Calculated properties

When WO₃ (#221) is calculated with GGA-PBEsol, the a is 3.794 Å. In experiments on it, a = 3.772 Å (powder).
When a palladium dopant on an iridium site in C15 YIr₂ (#227) (substituted fraction x = 1/16) is calculated with r²SCAN, the a is 7.553 Å, the average distance from the impurity site to the 6 nearest atoms is 2.697 Å and the change in average atomic volume is 0.177 %.